Simulation summary

GaAlAs2 (space group P3m1), -1.6% biaxial strain parallel to (0001) by PBE -> energy relative to the unstrained cell 6.013 meV/atom, mean in-plane stress, positive in tension -2.603 GPa
La7Ir3 (space group P63mc) by PBE -> density 8.643 g/cm³, mean distance to the nearest neighbour 2.921 Å, lattice constant a 10.22 Å, lattice constant c 6.575 Å, mean distance from the Ir site to its 6 nearest neighbours 2.976 Å; vs lab value: a = 10.238, c = 6.469 Å (hexagonal Th7Fe3 type, diffraction)
IrNiGeSi (space group Pmc21), +3.6% uniaxial strain along [001], other dimensions held by MS2 -> density of states within about 0.2 eV of the Fermi level 0.354 states/eV per atom
GeSi2 (space group P-3m1) by PET-OMat-S (machine-learned potential) -> energy of formation 0.02 eV/atom
Sr2TiRuO6 (space group I4/m) by PBE -> volume 12.3 Å³/atom
Ga4TeSe3 (space group P3m1) by r²SCAN+rVV10 -> lowest optical phonon at the zone centre (negative if imaginary) 14.62 cm⁻¹
Mg3Se2S (space group Imm2) by PBE -> volume 25.5 Å³/atom
AgCuIn4 (space group I422) by vdW-DF-C09 -> lowest optical phonon at the zone centre (negative if imaginary) 67.54 cm⁻¹
TiSi2 (space group Fm-3m) by r2SCAN -> lowest optical phonon at the zone centre (negative if imaginary) 223.6 cm⁻¹
TaC (space group P63mc) by PBE -> volume 14.1 Å³/atom; vs lab value: TaC (Fm-3m): volume 11.04 Å³/atom (diffraction)
Be4ReGa (space group F-43m) by MACE-MPA-0 (machine-learned potential) -> energy of formation -0.07 eV/atom
InAlN2 (space group P3m1) by PBEsol -> bulk modulus 162 GPa
CsZnFeF6 (space group Imma) by PBE+U -> energy of formation -2.80 eV/atom
ScAlN2 (space group P3m1), +1.5% biaxial strain parallel to (0001) by HSE06 -> calculated smallest direct gap 4.301 eV
GaAlP2 (space group R3m) by LDA -> shear modulus (Hill average) 52.51 GPa, Young's modulus (Hill average) 131.7 GPa, elastic constant C11 169.0 GPa, elastic constant C12 54.64 GPa, elastic constant C13 44.40 GPa
Te (space group Pm-3m), +1% biaxial strain in the (001) plane by rSCAN -> density of states within about 0.2 eV of the Fermi level 0.552 states/eV per atom, mean Fermi velocity 15.74 10⁵ m/s, mean in-plane stress, positive in tension 1.051 GPa
In4Al2N5P (space group Cm), +1.2% biaxial strain parallel to (001) by r²SCAN+rVV10 -> density of states within about 0.4 eV of the Fermi level 0.052 states/eV per atom
Na6NAs (space group P-6m2) by PBEsol -> lattice constant a 4.795 Å, lattice constant c 8.355 Å, density 2.265 g/cm³, mean distance to the nearest neighbour 2.652 Å
Zr2CS MAX phase by r2SCAN -> energy of formation -1.59 eV/atom
half-Heusler HfPtGe by PW91 (remark: doubtful) -> mean electronic relative permittivity 17.78, long-wavelength refractive index (mean over directions) 4.216
WTe2 (space group R3m) by rVV10 -> shear modulus (Hill average) 26.08 GPa, Young's modulus (Hill average) 64.42 GPa, elastic constant C11 120.7 GPa, elastic constant C12 26.71 GPa, elastic constant C13 16.54 GPa; vs lab value: WTe2 (Pmn21): Young's modulus 149.1 GPa (monolayer)
Sr2HfSnO6 (space group P4/mmm) by PBEsol -> volume 13.6 Å³/atom
Ca2ZrRuO6 (space group Fm-3m) by SCAN -> net moment 0.00 μB/atom
SrSe (space group Fm-3m), +2.4% shear strain between [001] and [110] by LDA (remark: without LO-TO splitting) -> top optical phonon 145 cm-1; vs lab value: unstrained SrSe (Fm-3m): zone-centre TO phonon 141 cm⁻¹
Co2SSe (space group P-4m2) by PBE -> volume 16.5 Å³/atom
BiSbS3, 2D slab, in-plane uniaxial ε = +0.75%, ⊥ shortest lattice translation by PBEsol (remark: doubtful) -> electron affinity 5.32 eV
Al2CS (space group R3m), -1.2% biaxial strain parallel to (0001) by PBE -> lowest optical phonon at the zone centre (negative if imaginary) 145.3 cm⁻¹, mean electronic relative permittivity 7.000
InGaAlSb3 (space group P3m1) by PBEsol -> shear modulus (Hill average) 25.10 GPa, Young's modulus (Hill average) 64.21 GPa, elastic constant C11 84.92 GPa, elastic constant C12 31.72 GPa, elastic constant C13 27.41 GPa, elastic constant C33 92.91 GPa
ZnAuGaO4 (space group R3m) by PBEsol -> lattice constant a 3.383 Å, lattice constant c 24.89 Å, density 7.998 g/cm³, mean distance to the nearest neighbour 1.999 Å
Cd2AsI (space group P3m1), under +1.5% shear between [0001] and [1-100] by revPBE+D3 -> lowest optical phonon at the zone centre (negative if imaginary) 28.97 cm⁻¹
LaScO3 (space group P3m1) by SevenNet-0 (machine-learned potential) (remark: doubtful: the cell is unstable against strain in DFT) -> elastic constant C11 148.1 GPa, elastic constant C12 146.9 GPa, elastic constant C13 52.18 GPa, elastic constant C33 96.04 GPa, elastic constant C44 42.15 GPa
Tl2InGaSe4 (space group I-42m), +4.5% uniaxial strain along [001], other dimensions held by HSE06@PBE -> calculated smallest direct gap 1.363 eV